Simulation summary

Compound  Space group  Case  Theory  Remark  Result  observed
monoclinic Ra₄SO₃  C2/m  -  DFT (PBEsol)  -  static relative permittivity 20.3  -
ZnAlBO4  I-4  at 12 GPa  DFT-LDA  -  mean clamped-ion dielectric constant 3.139; zero-frequency electronic refractive index (directional average) 1.772; birefringence n_∥ − n_⊥ relative to the optic axis -0.002  -
trigonal Ga₂Ni₃Mn  P3̄m1  +0.75% biaxial strain in the (0001) plane  r2SCAN+rVV10  -  net magnetic moment μ 0.77 μB/atom  -
AgMg2AlS4  I-42m  -  DFT (PBEsol)  -  electron effective mass m* 0.23 m_0  -
cristobalite-type AlPO4  I-4  -  DFT (PBEsol)  -  energy per atom referenced to the Cmcm structure -43.78 meV per atom  -
rhombohedral Cu₂TeF₆  R3̄  -  RPA@r2SCAN  -  E_f -1.47 eV per atom  -
orthorhombic Au₂Cs₃Br  Immm  -  DFT-LDA  -  orientationally averaged effective hole mass (harmonic average) 0.656 m_0  -
L12 trinickel aluminide  -  +1.2% biaxial strain in the (110) plane  HISS  -  electronic density of states near the Fermi level (within about 0.2 eV) 0.218 states/eV per atom; degree of spin polarisation around E_F 25.12 %; maximum site-projected spin moment 0.555 Bohr magnetons; energy relative to the unstrained structure 3.817 meV per atom; average in-plane stress (tensile positive) 4.348 GPa  unstrained Ni3Al (cubic Cu3Au type (L1_2), Pm-3m): ordered moment = 0.075 μB (for Ni, magnetisation)
tetragonal Pd₃Co  P4/mmm  -2% biaxial strain in the (001) plane  hybrid DFT (HSE06)  -  lowest optical phonon frequency at Γ (imaginary shown as negative) 90.91 cm⁻¹  -
orthorhombic Ga₃InP₃As  Amm2  +0.5% uniaxial strain along [001]  hybrid DFT (HSE06)  -  lowest optical phonon frequency at Γ (imaginary shown as negative) 62.91 cm⁻¹  -
orthorhombic Ir₂Mn  Cmmm  +3.6% uniaxial strain along [010]  SevenNet-l3i5 (machine-learned potential)  -  energy relative to the unstrained structure 13.66 meV per atom; σ_uniaxial (tensile > 0) 9.060 GPa  -
rhombohedral Hg₆CdSe₇  R3m  -  DFT (PBEsol)  -  lowest optical phonon frequency at Γ (imaginary shown as negative) 14.24 cm⁻¹  -
cubic PbPdTi  F4̄3m  -  PET-OMAD-S (machine-learned potential)  -  bulk modulus B_0 111 GPa  -
zinc-blende manganese mononitride  -  -  DFT (r2SCAN)  -  crystallographic density D_x 6.075 g/cm³; mean nearest-neighbor separation 1.829 Å; lattice constant a 4.224 Å; average Mn-site bond length (4 nearest neighbors) 1.829 Å  -
cubic BiCo₄In₄Sb₃  P4̄3m  +2% uniaxial strain along [110], other dimensions held  DFT (PBEsol)  -  electronic density of states near the Fermi level (within about 0.4 eV) 0.772 states/eV per atom; energy relative to the unstrained structure 3.600 meV per atom; σ_uniaxial (tensile > 0) 2.936 GPa  -
cubic ZnBe₃Se₄  P4̄3m  at 7.5 GPa  hybrid DFT (HSE06)  -  lowest optical phonon frequency at Γ (imaginary shown as negative) 102.3 cm⁻¹  -
tetragonal PbZnAg₂Te₄  I4̄2m  at 3 GPa  DFT (PBEsol)  -  average volume per atom 30.2 Å^3/atom  -
tetragonal AlNbHf₂  P4/mmm  -  hybrid DFT (HSE06)  -  computed E_g 0.00 eV  -
tetragonal InScAg₂S₄  I4̄  +2.4% shear strain between [001] and [100]  DFT (r2SCAN)  -  static relative permittivity 9.1  -
HfMnAu4  P4/mmm  at 16 GPa  MACE-MPA-0 (machine-learned potential)  without LO-TO splitting  top zone-centre optical mode 220 cm⁻¹  -
MgNiTh2N4  Pmm2  -  mTASK  -  electronic density of states near the Fermi level (within about 0.2 eV) 0.162 states/eV per atom  -
orthorhombic AlSc₃Si₂  Immm  +1.12% shear strain between [100] and [010]  SevenNet-0 (machine-learned potential)  without LO-TO splitting  top zone-centre optical mode 316 cm⁻¹  -
VRuBi  F-43m  -  DFT (r2SCAN)  doubtful  static relative permittivity 55.1  -
orthorhombic Rb₂GeClBr₃  Immm  -  DFT (PBEsol)  -  bulk modulus B_0 19 GPa  -
trigonal VInCaF₆  P312  -  r2SCAN+rVV10  -  average volume per atom 17.2 Å^3/atom  -
tetragonal InAuRa₂O₄  P4/mmm  -  mTASK  -  computed E_g 2.51 eV  -
monoclinic NbLaCa₂O₆  C2/m  -  r2SCAN+D3(BJ)-ATM  -  computed E_g 3.49 eV  -
CsTiO6I  P312  -2% biaxial strain in the (0001) plane  r2SCAN+D3(BJ)  -  energy relative to the unstrained structure 9.514 meV per atom; average in-plane stress (tensile positive) -4.483 GPa  -
orthorhombic In₄NAs₃  Amm2  -  HSE03  -  computed E_g 0.00 eV  -
SrBaO4  C2/m  -  AM05  -  average volume per atom 15.1 Å^3/atom  -
rhombohedral Zn₂IrSr  R3m  -  SevenNet-l3i5 (machine-learned potential)  -  lowest optical phonon frequency at Γ (imaginary shown as negative) 58.57 cm⁻¹  -
tetragonal V₂TiCaO₈  I4̄m2  -  DFT (PBEsol)  -  average volume per atom 11.7 Å^3/atom  -